## double perovskite Ca3WO6
HSEsol results
volume: 13 Å3/atom
measured: volume = 12.91 Å³/atom (diffraction)

## CuZn7Al7GeP8S8 (Cm, monoclinic)
r²SCANh results
formation enthalpy: -0.8 eV/atom

## La2NS (P63/mmc, hexagonal), (10-13) facet
r²SCAN results
work function Φ: 2.5 eV

## Ba2Sc2O5 (P4/mmm, tetragonal)
r²SCAN results
elastic shear modulus: 50 GPa
E-modulus: 132 GPa

## BaBAsO5 (P3121, trigonal)
r²SCAN+U ΔSCF, scaled to measurement results
estimated lowest 4f→5d absorption energy of Ce³⁺: 4.41 eV

## Cs10P2Te3 (Cmmm)
r²SCAN results
volume: 50 Å3/atom

## MgIn10Se10S6 (C2/m, monoclinic)
r²SCAN+rVV10 results
volume: 25 Å3/atom

## TiSiAs (P4/nmm, tetragonal)
PBEsol results
elastic shear modulus: 105 GPa
E-modulus: 251 GPa

## ordered K0.5Li0.5FeSi2O6 (C2/m, monoclinic)
r²SCAN+U results
largest atom-resolved magnetic moment: 3.86 Bohr magnetons
saturation magnetic polarisation Js: 0.00 T
E(lowest non-FM order) − E(FM): -0.6 meV per magnetic atom

## SmAl4C3N (P21/m, monoclinic), (001) facet
r²SCAN results
adsorption energy of intact CH4 (r²SCAN): -0.09 eV

## α′-Ga2S3 (Cc, monoclinic)
r²SCAN results
elastic shear modulus: 27 GPa
E-modulus: 66 GPa

## NaTi4Ta5C8Sb2 (R-3m, rhombohedral)
r²SCAN results
volume: 13 Å3/atom

## K2Th5Sb6 (R-3m, rhombohedral)
r²SCAN+rVV10 results
formation enthalpy: -0.9 eV/atom

## LiInSeS (P-3m1)
HSE06 results
calculated Eg: 1.9 eV

## Ba2Ag6As5 (I4/mmm, tetragonal)
r²SCAN results
volume: 23 Å3/atom

## Tl2Ge6S7 (Cm, monoclinic)
HSE06 results
band gap Eg of an isolated single layer at the HSE06 level: 0.58 eV

## CaPd3 (P63/mmc, hexagonal)
r²SCAN results
elastic shear modulus: 27 GPa
E-modulus: 75 GPa

## LaMn2SiN (Cmcm, orthorhombic)
HSE06 results
calculated smallest direct gap: 0.14 eV

## Na2Mg4TiF14 (C2/m, monoclinic), (001) facet
r²SCAN results
VBM depth below vacuum: 9.8 eV

## Zr9O2N4 (P-3c1, trigonal), (11-22) facet
r²SCAN results
surface energy: 2.1 J/m^2

## ErScNi (Pnma), (010) surface, no spin
r²SCAN results
surface energy: 1.3 J/m^2

## Fe4Ge2B (I4/mcm, tetragonal), (110) facet
r²SCAN results
surface energy: 1.0 J/m^2

## Mo8ReS15 (Cm, monoclinic)
r²SCAN+rVV10 results
density ρ: 5.64 g/cm³
energy above the lowest-energy combination of other phases: 179 meV atom⁻¹
cohesive energy of the solid: 5.01 eV/atom

## ThN2 (C2/m, monoclinic)
r²SCAN results
largest atom-resolved magnetic moment: 0.24 Bohr magnetons
saturation magnetic polarisation Js: 0.00 T
E(lowest non-FM order) − E(FM): -74 meV per magnetic atom